First-principles data

InGaSbBi [R3m] by DFT-PBEsol -> density of states within about 0.2 eV of the Fermi level 0.103 states/eV per atom
TaMo [Cmmm] by PW91 -> density of states within about 0.2 eV of the Fermi level 0.717 states/eV per atom, mean Fermi velocity 6.533 10⁵ m/s
AgCu [P3m1] by DFT-PBEsol -> density of states within about 0.2 eV of the Fermi level 0.287 states/eV per atom, mean Fermi velocity 11.21 10⁵ m/s
CoNiSnSi [P4mm], -1.5% biaxial strain in the (001) plane, other dimensions held by DFT (r2SCAN) (remark: doubtful) -> density of states within about 0.2 eV of the Fermi level 0.503 states/eV per atom
Sr₂TiRuO₆ [P4/mmm], +3% biaxial strain in the (001) plane, other dimensions held by optB88-vdW -> density of states within about 0.2 eV of the Fermi level 0.383 states/eV per atom, energy relative to the unstrained cell 26.19 meV/atom, mean in-plane stress, positive in tension 10.62 GPa
CoPt₃Ge₄ [Pm], +1.5% biaxial strain in the (001) plane by DFT (r2SCAN) (remark: doubtful: the average over energy may be far from the value at the Fermi level itself, and can even change the other way) -> density of states within about 0.2 eV of the Fermi level 0.322 states/eV per atom
NbSnS4 [P-6m2] by DFT (LDA) -> density of states within about 0.2 eV of the Fermi level 0.644 states/eV per atom
MnSTe [P-6m2], on the lattice of ReSTe by rev-vdW-DF2 -> density of states within about 0.2 eV of the Fermi level 0.720 states/eV per atom, spin polarisation near the Fermi level 21.89 %, largest spin moment on one atom 2.077 μB
cubic SrRuO₃ [Pm-3m] by DFT (LDA) (remark: not the ground state) -> density of states within about 0.2 eV of the Fermi level 0.795 states/eV per atom, spin polarisation near the Fermi level 11.53 %, largest spin moment on one atom 0.762 μB; vs experiment: SrRuO3 (Pnma): ordered moment 1.4 μB (for Ru, at a low temperature, by neutron diffraction, on a powder)
Pt₃IrAl₄ [R3] by revPBE -> density of states within about 0.2 eV of the Fermi level 0.450 states/eV per atom
HfPd₂Te₄Se₂ [P3m1], +0.8% biaxial strain in the (0001) plane by DFT (LDA) -> density of states within about 0.2 eV of the Fermi level 0.480 states/eV per atom
Mg₂TiB₆ [C2/m], on the lattice of Mg2MnB6 by DFT (r2SCAN) -> density of states within about 0.2 eV of the Fermi level 0.201 states/eV per atom
Zn₃SiTe [Pmmm] by DFT-PBE -> density of states within about 0.2 eV of the Fermi level 0.289 states/eV per atom
Ca2BiTaO6 [P4/mmm], on the lattice of Sr2BiTaO6 by DFT (LDA) (remark: doubtful) -> density of states within about 0.2 eV of the Fermi level 0.116 states/eV per atom
NiSi2 [Fm-3m], -4.5% uniaxial strain along [001] by DFT (LDA) -> density of states within about 0.2 eV of the Fermi level 0.287 states/eV per atom, mean Fermi velocity 6.608 10⁵ m/s
fcc Ni by DFT-PBE -> density of states within about 0.2 eV of the Fermi level 1.583 states/eV per atom, mean Fermi velocity 2.950 10⁵ m/s, spin polarisation near the Fermi level -78.46 %, largest spin moment on one atom 0.674 μB; vs experiment: ordered moment 0.6 μB (fcc, for Ni, 0 K, neutron diffraction)
AuO2 [Fmmm], +3% biaxial strain in the (001) plane, other dimensions held by rev-vdW-DF2 -> density of states within about 0.2 eV of the Fermi level 0.841 states/eV per atom, mean Fermi velocity 2.309 10⁵ m/s, energy relative to the unstrained cell 15.15 meV/atom, mean in-plane stress, positive in tension 5.009 GPa
β-Sn [I4₁/amd], +1% biaxial strain in the (110) plane by r²SCAN+D3(BJ) -> density of states within about 0.2 eV of the Fermi level 0.442 states/eV per atom, mean Fermi velocity 13.33 10⁵ m/s
Al₂SeTe₂ [R-3m] by DFT (LDA) -> density of states within about 0.2 eV of the Fermi level 0.297 states/eV per atom
Hf₂ZrWSi₄ [Pmmm], at 12 GPa by DFT-PBEsol -> density of states within about 0.2 eV of the Fermi level 0.528 states/eV per atom
Ti₃Ta₂Cu₅ [P3m1] by LDA (VWN) -> density of states within about 0.2 eV of the Fermi level 0.996 states/eV per atom
KSnS₂ [R-3m], +3% uniaxial strain along [0001] by DFT-PBE -> density of states within about 0.2 eV of the Fermi level 0.716 states/eV per atom, mean Fermi velocity 2.514 10⁵ m/s, energy relative to the unstrained cell 3.689 meV/atom, uniaxial stress, positive in tension 1.526 GPa
Pd₃NiGeSi₃ [Pm] by DFT-PBEsol -> density of states within about 0.2 eV of the Fermi level 0.276 states/eV per atom
AgGaOSe [Pmm2], at 2 GPa by DFT (LDA) -> density of states within about 0.2 eV of the Fermi level 0.350 states/eV per atom, mean Fermi velocity 5.982 10⁵ m/s